DFT results

Crystal & Symmetry & System & expt. & Functional & Remark & Result \\
\hline
TiVO4 & Cmmm & - & - & LDA & - & N(E) within ~0.2 eV of E$_{F}$ 0.511 states/eV per atom; spin polarization around the Fermi energy 88.83 %; highest spin magnetic moment among all atomic sites 0.891 μ_B \\
VSnGe$_{2}$ & P$\bar{4}$m2 & lattice parameters set to SnSiGe$_{2}$ values & - & LDA & - & magnetic moment per atom 0.19 μ_B/atom \\
Al$_{2}$Sc$_{5}$P$_{7}$ & C2/m & -2% (010) biaxial strain & - & vdW-DF-cx & - & N(E) within ~0.4 eV of E$_{F}$ 0.160 states/eV per atom; energy relative to the unstrained structure 11.89 meV atom⁻¹; average in-plane stress (tensile positive) -5.598 GPa \\
Ga$_{3}$Pd$_{4}$Si & R3 & - & - & PET-MAD-S 1.6 (machine-learned potential) & - & modulus of rigidity (Hill average) 48.67 GPa; E$_{VRH}$ 130.8 GPa; elastic stiffness c11 196.8 GPa; elastic stiffness c12 106.4 GPa; elastic stiffness c13 106.3 GPa; elastic stiffness c33 222.4 GPa \\
T2-MgAl2C2 & P-3m1 & -0.8% biaxial strain in the (11-20) plane & - & LDA & - & theoretical direct band gap 2.934 eV \\
BAlPSb & R3m & at 4 gigapascals & - & PET-OMat-S (machine-learned potential) & - & cell volume per atom 17.5 Å3/atom \\
AgCoTbB$_{2}$ & I$\bar{4}$m2 & - & - & PBEsol & - & cell volume per atom 12.2 Å3/atom \\
ordered Hf$_{0.5}$Ti$_{0.5}$N & P4/mmm & +3% (001) biaxial strain & - & PBEsol & - & N(E) within ~0.2 eV of E$_{F}$ 0.421 states/eV per atom; average Fermi velocity 7.200 10⁵ m/s; average in-plane stress (tensile positive) 16.99 GPa \\
NdAuAl4Ge2 & R-3m & - & - & PBE & - & cell volume per atom 20.8 Å3/atom \\
Au2CuIn & Pmmm & - & - & PET-OMat-S (machine-learned potential) & - & cell volume per atom 17.5 Å3/atom \\
ZnSiN$_{2}$ (zinc silicon nitride) & R3m & - & - & PBEsol & - & lowest zone-center optical phonon frequency (negative if imaginary) 163.1 cm^-1 \\
RuCoNiSi6 & Imm2 & -0.5% biaxial strain in the (001) plane & - & PET-OMat-S (machine-learned potential) & - & cell volume per atom 13.8 Å3/atom \\
Pb3ZrTi2O9 & Cm & +1% biaxial strain in the (001) plane & - & PBEsol & - & hole effective mass (harmonic mean over directions) 0.554 m_0; energy relative to the unstrained structure 1.446 meV atom⁻¹; average in-plane stress (tensile positive) 2.067 GPa \\
In4PO4I & C2/m & +3% uniaxial strain along [100] & - & r²SCAN & doubtful: the average over energy may be far from the value at the Fermi level itself, and can even change the other way & N(E) within ~0.2 eV of E$_{F}$ 0.294 states/eV per atom \\
Al$_{3}$Ga$_{2}$P$_{3}$As$_{2}$ & R3m & +1.5% (0001) biaxial strain & - & PBE & - & lattice parameter a 4.018 Å; length of lattice vector c 48.16 Å; ρ 3.427 g cm⁻³; average nearest-neighbor distance ⟨d$_{NN}$⟩ 2.417 Å; shortest Ga–neighbor distance in the first coordination shell 2.392 Å; d$_{max}$ from Ga to its first coordination shell 2.489 Å \\
Al$_{3}$In$_{5}$P$_{7}$As & Cm & +1.5% (001) biaxial strain & - & GFN1-xTB (tight binding) & - & cell volume per atom 24.6 Å3/atom \\
W$_{2}$Nb$_{2}$As$_{3}$P$_{5}$ & Cm & -2% [010] uniaxial strain & - & PET-OMat-S (machine-learned potential) & - & cell volume per atom 16.3 Å3/atom \\
NiWO$_{4}$ (nickel tungsten oxide) & P2/c & magnetic moments reversed on every other (001) plane & NiWO4 (P2/c): volume 10.65 Å³/atom (diffraction) & r²SCAN & - & cell volume per atom 10.6 Å3/atom \\
ordered GeS$_{0.25}$Se$_{0.75}$ & Pm & at 4 gigapascals & - & LDA & doubtful: the gap is so narrow that the bands may be inverted & CBM effective mass 0.16 m_0 \\
ZnSe (zinc monoselenide) & - & - & band gap 2.67 eV (zincblende) & PBEsol & - & theoretical energy band gap 1.23 eV \\
GaTe (gallium monotelluride) & - & two-dimensional (2D) nanosheet, biaxial in-plane strain ε = +0.5% & - & PBEsol & - & average nearest-neighbor distance ⟨d$_{NN}$⟩ 2.547 Å; geometric thickness (center to center of the outermost atoms) 5.428 Å; shortest Ga–neighbor distance in the first coordination shell 2.432 Å; d$_{max}$ from Ga to its first coordination shell 2.684 Å \\
Ni$_{6}$VHf & P$\bar{6}$m2 & - & - & PBE & - & N(E) within ~0.2 eV of E$_{F}$ 0.696 states/eV per atom; spin polarization around the Fermi energy 36.89 %; highest spin magnetic moment among all atomic sites 0.562 μ_B \\
Co$_{2}$RhTa & P4/mmm & - & - & PBEsol & - & ΔH$_{f}$ -0.37 eV atom⁻¹ \\
MgCuNi & P3m1 & - & - & SevenNet-0 (machine-learned potential) & - & modulus of rigidity (Hill average) 34.38 GPa; E$_{VRH}$ 93.04 GPa; elastic stiffness c11 138.4 GPa; elastic stiffness c12 98.12 GPa; elastic stiffness c13 72.00 GPa; elastic stiffness c33 190.7 GPa \\
PbCd2SeTe2 & Imm2 & - & - & PBEsol & - & cell volume per atom 35.7 Å3/atom \\
Al$_{6}$Se$_{7}$ & P2$_{1}$/m & - & - & r²SCAN & - & ΔH$_{f}$ -0.73 eV atom⁻¹ \\
WNi & P4/mmm & - & - & PBEsol & - & ρ 15.54 g cm⁻³; average nearest-neighbor distance ⟨d$_{NN}$⟩ 2.633 Å; lattice parameter a 2.643 Å; length of lattice vector c 3.711 Å; mean Ni-site bond distance (CN = 14) 2.790 Å \\
AlBNAs & R3m & on the lattice of AlBNP & - & r²SCAN & - & theoretical energy band gap 0.00 eV \\
Ti$_{2}$SiGeO$_{8}$ & Imm2 & -3% (001) biaxial strain & - & r²SCAN & - & cell volume per atom 9.1 Å3/atom \\
Al$_{2}$In$_{4}$P$_{3}$As$_{3}$ & Cm & - & - & PET-OMat-S (machine-learned potential) & without LO-TO splitting & highest optical phonon frequency at Γ 371 cm^-1 \\
Al2SeS & R3m & - & - & LDA & - & lowest zone-center optical phonon frequency (negative if imaginary) 74.39 cm^-1 \\
AgInBr4 & P3m1 & - & - & PBE+D3(BJ) & - & theoretical energy band gap 0.00 eV \\